Simulation summary

The (1 1 0) surface of tetragonal Mg5 Pd1 Rh4 (space group P4/mmm) (film 6.6 angstroms in thickness) was studied in MS1, where its calculated bandgap energy equals 0.00 eV.
The (1 0 0) surface of orthorhombic Cu1 Se1 Y2 (space group Cmcm) (film 15.4 angstroms in thickness) was studied in DFT-PBEsol, where its calculated bandgap energy equals 0.00 eV.
A free-standing 2D crystal of rhombohedral Hf1 Se6 Sn2 (space group R-3) (layer number N = 1) was studied in HISS, where its calculated bandgap energy equals 1.47 eV.
rhombohedral potassium metatantalate (space group R-3) was studied in DFT-PBEsol, where its calculated bandgap energy equals 4.60 eV. As measured, KTaO3 (Pm-3m) has a band gap of 3.5 eV (powder, diffuse reflectance).
Within HSEsol, rhombohedral I2 La2 Pb1 (space group R-3m) (remark: doubtful: the run may have ended in a false, metastable or unconverged electronic or spin state) is found to have a calculated bandgap energy of 0.54 eV.
Within DFT-HSE06, the (100) surface of V8W (space group I4/mmm) (8.9 Å film) is found to have a calculated bandgap energy of 0.00 eV.
Within SCAN, Cs2KRbTeSe5 (space group Cm) is found to have a calculated bandgap energy of 1.15 eV.
The (1 1 0) surface of tetragonal Fe4 Ni3 Pd2 Pt1 (space group P4mm) (film 7.4 angstroms in thickness) was studied in DFT-HSE06, where its calculated bandgap energy equals 0.00 eV.
Within DFT-PBEsol, the (1 0 0) surface of monoclinic Ag1 Bi1 Cl6 Cs1 (space group C2) (film 10.7 angstroms in thickness) is found to have a calculated bandgap energy of 0.00 eV.
Within DFT-PBEsol, hexagonal Al3 Cu1 Ge2 Mg3 (space group P-62m) is found to have a calculated bandgap energy of 0.00 eV.
monoclinic Au5 Ta1 (space group C2/m) was studied in optPBE-vdW, where its calculated bandgap energy equals 0.00 eV.
Within DFT-HSE06, the (1 1 0) surface of tetragonal Au2 Nb3 (space group I4/mmm) (film 7.2 angstroms in thickness) is found to have a calculated bandgap energy of 0.00 eV.
Within DFT-HSE06, the (101) surface of Co2TlSe2 (space group I4/mmm) (3.6 Å film) is found to have a calculated bandgap energy of 0.00 eV.
monoclinic Ge1 Mg1 O4 Zn1 (space group Cm) was studied in WC, where its calculated bandgap energy equals 1.40 eV.
Within DFT-r2SCAN, a (001)-oriented film of Ge1 Hg1 Rb2 Se4 (around 14 Å in thickness, indices relative to the ordered structure's axes, outermost Se exchanged for Te) (remark: doubtful: the cells may differ in a second way, such as a distortion that only some of them made, so their differences needn't come from the stated change) is found to have a calculated bandgap energy of 1.01 eV.
orthorhombic Cu3 Sb1 Te4 (space group Pmn21) was studied in DFT-HSE06, where its calculated bandgap energy equals 0.00 eV.